First-principles data

Crystal, Symmetry, Theory, Cell volume per atom [Å^3/atom], expt.
Co₂CaAs₂, I4/mmm, PBEsol, 15.8, -
CdKSb, P4/nmm, PBEsol, 31.1, -
Ca₃BN₃, P4/mmm, SevenNet-0+D3(BJ) (machine-learned potential), 14.3, volume 14.78 Å³/atom (diffraction)
1T-HfS2, P-3m1, rev-vdW-DF2, 21.5, -